First-principles data

r2SCANh gives Mo2O9Zn3 (#11) a theoretical least direct gap of 4.32 eV, a theoretical band gap with spin-orbit coupling of 4.24 eV, a density of 4.33 g/cm³ and an energy above competing phases of 7 meV/atom.

r2SCAN+U gives scheelite-type lithium gadolinium double molybdate (#82) a theoretical least direct gap of 3.64 eV.

HSE06 predicts that AgAl3As2Se2 (#115) has a theoretical least direct gap of 2.06 eV, a theoretical band gap with spin-orbit coupling of 1.99 eV, a density of 4.31 g/cm³ and an energy above competing phases of 18 meV/atom.

r2SCANh predicts that InCl2 (indium dichloride) (#52) has a theoretical least direct gap of 3.77 eV, a theoretical band gap with spin-orbit coupling of 3.77 eV, a density of 3.23 g/cm³ and an energy above competing phases of 35 meV/atom. As measured, InCl2 (phase not stated) has a density of 3.655 g/cm³ (298 K).

HSE06 gives skutterudite Sn3Ir2S3 (R-3) a theoretical least direct gap of 1.37 eV.

HSE06+D3 predicts that As4S7Si (#164) has a theoretical least direct gap of 0.64 eV, a density of 4.07 g/cm³ and an energy above competing phases of 245 meV/atom.

HSE06 predicts that In4O9Sc2 (#165) has a theoretical least direct gap of 4.13 eV and a theoretical band gap with spin-orbit coupling of 4.01 eV.

HSE06 predicts that GeLi2S4Sn (#121) has a theoretical least direct gap of 2.47 eV.

HSE06 gives GdSe2Tl (#166) a theoretical least direct gap of 1.88 eV.

HSE06 predicts that CsScMo2O8 (P-3m1) has a theoretical least direct gap of 5.21 eV and a theoretical band gap with spin-orbit coupling of 5.19 eV.

r2SCANh gives BaMg3GeN4 (Cm) a theoretical least direct gap of 2.75 eV, a theoretical band gap with spin-orbit coupling of 2.74 eV, a density of 4.61 g/cm³ and an energy above competing phases of 19 meV/atom.

HSE06 predicts that Zn4B6O13 (I-43m) has a theoretical least direct gap of 5.65 eV. As measured, it has a band gap of 5.71 eV (UV cutoff edge in transmission).

HSE06 gives schafarzikite-type NiO4Sb2 a theoretical least direct gap of 3.13 eV and a theoretical band gap with spin-orbit coupling of 2.93 eV.

HSE06 predicts that La2O5Sn (#62) has a theoretical least direct gap of 4.63 eV.

HSE06 predicts that K3O8V3 (#164) has a theoretical least direct gap of 2.75 eV.

HSE06 predicts that K6PbSe4 (#186) has a theoretical least direct gap of 2.47 eV and a theoretical band gap with spin-orbit coupling of 2.26 eV.

HSEsol gives Cs2ZnTiS4 (Fddd) a theoretical least direct gap of 3.51 eV, a theoretical band gap with spin-orbit coupling of 3.51 eV, a density of 3.46 g/cm³ and an energy above competing phases of -5 meV/atom.

r2SCAN0 gives Y2Ge2O7 (P43212) a theoretical least direct gap of 7.16 eV, a density of 5.09 g/cm³ and an energy above competing phases of -41 meV/atom.

HSE06 gives Cd4SSe3 (#31) a theoretical least direct gap of 1.72 eV.

HSE06 predicts that Sr4Ti3O10 (I4/mmm) has a theoretical least direct gap of 3.73 eV, a theoretical band gap with spin-orbit coupling of 3.38 eV, a density of 5.10 g/cm³ and an energy above competing phases of -1 meV/atom. As measured, Sr4Ti3O10 (I4/mmm) has a band gap of 3.39 eV (film, 49.3 nm, in the basal plane, ellipsometry and reflectivity).

HSE06 gives ABW-type AlCsO4Si a theoretical least direct gap of 6.32 eV, a theoretical band gap with spin-orbit coupling of 6.32 eV, a density of 3.61 g/cm³ and an energy above competing phases of -49 meV/atom.

HSE06 gives Ag3O19Ta7 (#176) a theoretical least direct gap of 3.51 eV and a theoretical band gap with spin-orbit coupling of 3.10 eV.

r2SCAN+U predicts that CaAgVO4 (Pnma) has a theoretical least direct gap of 2.70 eV.

HSE06 gives RuSi2 (Cmce) a theoretical least direct gap of 1.14 eV and a theoretical band gap with spin-orbit coupling of 1.12 eV.

HSE06 gives AgNa2Sb (#63) a theoretical least direct gap of 1.15 eV.

HSE06 predicts that F3Na3O3W (#146) has a theoretical least direct gap of 6.45 eV, a density of 4.40 g/cm³ and an energy above competing phases of -20 meV/atom.

HSE06 predicts that tetragonal barium molybdate(VI) has a theoretical least direct gap of 5.59 eV. In experiments on it, the band gap is 4.43 eV (Urbach fit of absorption edge).

HSE06 gives Ag2Al2SeS3 (C2) a theoretical least direct gap of 2.90 eV, a theoretical band gap with spin-orbit coupling of 2.88 eV, a density of 4.16 g/cm³ and an energy above competing phases of 4 meV/atom.

HSE06 predicts that SnS2 (stannic sulfide) (#227) has a theoretical least direct gap of 2.27 eV, a density of 4.29 g/cm³ and an energy above competing phases of 10 meV/atom. Experimentally, SnS2 (CdI2 type, P-3m1) has a smallest direct gap of 2.88 eV (single crystal, forbidden direct transitions, optical absorption). Experimentally, SnS2 (α) has a density of 4.5 g/cm³.

HSE06 gives Zn2GeO4 (R-3) a theoretical least direct gap of 4.05 eV, a theoretical band gap with spin-orbit coupling of 4.04 eV, a density of 4.72 g/cm³ and an energy above competing phases of -47 meV/atom. Experiment gives it a band gap of 4.68 eV and a density of 4.823 g/cm³ (R-3).

HSE06 gives GeLi2MgTe4 (#82) a theoretical least direct gap of 2.15 eV, a theoretical band gap with spin-orbit coupling of 1.69 eV, a density of 4.12 g/cm³ and an energy above competing phases of 4 meV/atom.

HSE06 gives CaCd3Se4 (#121) a theoretical least direct gap of 2.20 eV.